Simulation summary

Formula	Symmetry	expt.	Theory	Remark	Result
orthorhombic NiNdO₃	-	volume = 11.04 Å³/atom (diffraction)	DFT-r2SCAN	-	atomic volume 11.0 Å³/atom
In₇Y	Fm3̄m	-	anisotropic Eliashberg theory in PBEsol	-	superconducting critical temperature T_c (anisotropic Migdal–Eliashberg) 1.7 K
CrMo₄V₈	C2/m	-	DFT-r2SCAN	-	B_0 223 GPa
AlGeTe	R3̄m	-	G0W0 from r2SCAN (with r2SCAN's spin-orbit coupling added)	-	calculated G0W0+SOC direct band gap 1.32 eV; calculated minimum direct gap minus fundamental gap from G0W0 with spin-orbit coupling 0.00 eV
SrZn	Pnma	-	r2SCAN+rVV10	the magnetic order is undecided	magnetic moment per atom 0.05 μ_B/atom
W₂Ag₃Na₃O₆F₆	R3̄	-	r2SCAN with independent particles and HSE06's gap, at long wavelengths	-	long-wavelength birefringence in the independent-particle approximation 0.152; static refractive index in the independent-particle approximation 1.85
InMg₂PN₄	Pmn2₁	-	r2SCAN's bands fitted to HSE06's (with spin-orbit coupling)	-	E_g used (HSE06+SOC) 3.23 eV
defect chalcopyrite HgGa2Se4	I-4	-	a fit to the RPA's screening (on r2SCAN's bands)	-	inverse screening length 1.19 Å⁻¹